Computed values

1. chalcopyrite FeCuS2: OFR2 calculated smallest direct gap 0.44 eV [measured: FeCuS2 (I-42d): smallest direct gap = 0.76 eV (film, spectroscopic ellipsometry)]
2. CsCl-type TlBr (Pm-3m), on the r2SCAN+rVV10 structure: an optimally tuned hybrid with spin-orbit coupling calculated smallest direct gap 2.78 eV [measured: smallest direct gap = 3.02 eV]
3. cubic Mg2Ge, using the r²SCAN-relaxed structure: DD-RSH-CAM with spin-orbit coupling calculated smallest direct gap 1.71 eV [measured: smallest direct gap = 1.6 eV (fluorite, Γ15 to Γ1 transition, from optical spectra)]
4. beta-KBH4: r2SCANh calculated smallest direct gap 7.30 eV
5. orthorhombic FeLaO3 (Pnma), r2SCAN+U relaxed structure: G0W0@r2SCAN+U calculated smallest direct gap 3.82 eV
6. crocoite (CrPbO4), using the r²SCAN-relaxed structure: PBE0 calculated smallest direct gap 3.65 eV [measured: band gap = 2.3 eV (monazite, monoclinic P21/n, optical absorption)]
7. orthorhombic Ba2SiO4 (Pnma), using the r²SCAN-relaxed structure: G0W0@r2SCAN calculated smallest direct gap 7.47 eV
8. orthorhombic PbCl2, r2SCAN+rVV10 optimized structure: QSGW with the vertex calculated smallest direct gap 6.21 eV [measured: band gap = 4.88 eV (orthorhombic, 298 K)]